Pb3STe2 in Immm, +3% equibiaxial strain in (010); AM05; calculated band gap: 0.50 eV
Bi2S3 in P21/m; r2SCAN+D4; volume: 28.2 Å³ per atom [experimental value: Bi2S3 (Pnma): volume 24.91 Å³/atom (diffraction)]
Zr3S2Se2Te2 in P3m1; TM (remark: doubtful: it includes the strain energy of another functional's geometry); energy of formation: -1.33 eV per atom
Co6WTa in Pmm2, +1% equibiaxial strain in (001); HSE; calculated band gap: 0.00 eV
Sn3Si2C3 in Fmm2; LDA (remark: doubtful: it includes the strain energy of another functional's geometry); energy of formation: 0.64 eV per atom
VNi5 in F-43m; r²SCAN; density of states within about 0.2 eV of the Fermi level: 0.768 states/eV per atom
MgBaF4 in Cmcm; GGA-PBEsol; elastic Debye temperature: 359.5 K [experimental value: MgBaF4 (orthorhombic, Cmc21): Debye temperature 367.4 K (293 K, from elastic constants, from room-temperature elastic constants, Hill average, ultrasonic pulse)]
BaPtIrSi2 in I-4m2; SCAN+rVV10; density of states within about 0.2 eV of the Fermi level: 0.339 states/eV per atom
RuSc2LiO6 in C2/m; TASK; largest spin moment on one atom: 2.128 μB
PtCoRhV in Pmmm; MACE-MPA-0 (machine-learned potential); energy of formation: -0.37 eV per atom
Al3Pd4La2Si in P-4m2; r²SCAN; elastic constant C44: 35.59 GPa; Poisson's ratio (Hill average): 0.411; longitudinal speed of sound in a polycrystal: 4.405 km/s; transverse speed of sound in a polycrystal: 1.710 km/s; elastic Debye temperature: 214.9 K
AlFe3 in Fm-3m, -2% equibiaxial strain in (111); PBEsol+SOC; net moment: 1.38 μB per atom [experimental value: unstrained AlFe3 (Fm-3m): saturation moment per atom 1.3 μB]